First-principles data

compound	space group	system	functional	remark	volume [Å³ per atom]	lab value
Ga4Al4Se7S	P3m1	+4.5% biaxial strain in the (0001) plane	HSE06+D3	-	26.4	-
Cd4SSeTe2	Cm	-	PET-MAD-S 1.6 (machine-learned potential)	-	31.0	-
Cl8Ge3	F-43c	at a pressure of 2 GPa	r²SCAN+D3(BJ)	-	25.9	-
AsBaFHg	P4/nmm	at a pressure of 4.5 GPa	r²SCAN	-	21.7	-
cubic perovskite CuLaO3	-	at a pressure of 16 GPa	PBEsol	-	10.4	CuLaO3 (P4/mmm) at ambient pressure: volume = 11.59 Å³/atom (diffraction)
Cu3Ga2Ni3	Pmmm	-	r²SCAN	-	11.5	-
Pd5AuIn4	P4/mmm	+2% biaxial strain in the (100) plane	MACE-MPA-0 (machine-learned potential)	-	17.7	-
BeHgCuSe3	Imm2	-	PET-OMat-S (machine-learned potential)	-	22.3	-
SbS3	Cmcm	-	HSE06+D3(BJ)	-	20.5	-
Ga3Ge2NiSc3	P-62m	-	PBEsol	-	16.4	-
ordered CdS0.5Te0.5	R3m	R3m ordering, 25% unlike pairs	PBEsol	-	29.3	-
MgPb2Se4Zn	I-4	-	PBEsol	-	30.5	-
CsF6SnTl	P312	-	PBEsol	-	23.1	-
skutterudite As12LaOs4	-	at a pressure of 9 GPa	r²SCAN	-	17.6	-
Ag3Pt	Pm-3m	-	MS-PBEl	-	16.4	-
C18H4I4N4S4	P-1	at a pressure of 2 GPa	HSE06+D3	-	14.5	-
AuF6Mn	R-3	-	LDA	-	11.3	-
C34H42N6NiS4	P-1	at a pressure of 3 GPa	vdW-DF-C09	doubtful: the cell isn't fully relaxed	8.1	C34H42N6NiS4 (P-1) at ambient pressure: volume = 10.96 Å³/atom (296 K, diffraction)
RbCdCl2Br	P4/mmm	-	LDA	-	27.6	-
Co2Si2U	Fmmm	-	PET-OMat-S (machine-learned potential)	-	14.4	-
ordered ZnS0.2Te0.8	I-4	-	rSCAN	-	26.3	-
Nb8Ru3Zn	P4/mmm	-	MACE-MPA-0 (machine-learned potential)	-	16.7	-
Au2SbSn	P4/mmm	+0.8% [110] uniaxial strain	PBEsol	-	22.7	-
InB4AsPSb3	P1	-	r²SCAN	-	18.1	-
C5Mo3VW	Amm2	-	PBEsol	-	10.0	-
CLu4O3	Cmmm	-	PBEsol	-	13.0	-
BaCa2NP	P4/mmm	at a pressure of 4.5 GPa	LDA	-	21.7	-
Al3InP3Sb	Pmm2	-	MACE-MPA-0 (machine-learned potential)	-	24.1	-
C6H12Se2	P-1	-	HSE06+D3(BJ)	-	10.4	-
BaCa5O6	C2/m	under biaxial strain of +1.5% in the (001) plane	SevenNet-l3i5 (machine-learned potential)	-	15.9	-
Cr3Co	Pm-3n	-	r²SCAN	-	11.1	-
CGe6Sn5	Pm	-	PBEsol	-	25.1	-